First-principles data

## rhombohedral Ba2Rh2Zn (R-3m, no. 166)
HSE06 results
mean atomic volume: 34 Å³/atom

## trigonal Ga6Se5S (P3m1, no. 156), under an applied pressure of 6 GPa
r2SCAN+D3(BJ)-ATM results
mean atomic volume: 21 Å³/atom

## rhombohedral LuRhF6 (R-3, no. 148)
SevenNet-0 (machine-learned potential) results
isotropic shear modulus μ (Hill approximation): 21.29 GPa
Young's modulus (Voigt–Reuss–Hill average): 49.36 GPa
elastic tensor component C11: 44.67 GPa
elastic tensor component C12: -1.64 GPa
elastic tensor component C13: 22.69 GPa
elastic tensor component C33: 64.43 GPa

## tetragonal AlZr3Ti2 (P4/mmm, no. 123)
PET-OMat-S (machine-learned potential) results
frequency of the lowest Γ-point optical mode (negative values denote imaginary frequencies): 80.20 1/cm

## B1 zirconium monocarbide, biaxially strained by -3% in the (110) plane
PBEsol results
electronic DOS in a window of about ±0.2 eV centered on the Fermi energy: 0.146 states/eV per atom
E_strain: 38.93 meV/atom
direction-averaged in-plane stress σip (positive for tension): -17.07 GPa

## orthorhombic germanium(IV) sulfide (GeS2) (Ibam, no. 72), with the lattice vectors of SiS2
rVV10 results
remark: without LO-TO splitting
top zone-centre optical mode: 438 1/cm

## hexagonal lanthanum fluoride sulfide (LaSF) (P6_3/mmc, no. 194)
r²SCAN results
mean atomic volume: 20 Å³/atom
experiment: LaSF (P4/nmm): volume 19.09 Å³/atom (diffraction)

## Ag2CuIn (Pmmm)
r²SCAN results
electronic DOS in a window of about ±0.2 eV centered on the Fermi energy: 0.277 states/eV per atom
Fermi velocity averaged over the Fermi surface: 12.05 10⁵ m/s
direction-averaged ωp: 8.586 eV
direction-averaged resistivity scaling figure of merit (ρ0λ): 8.947 10⁻¹⁶ Ω m²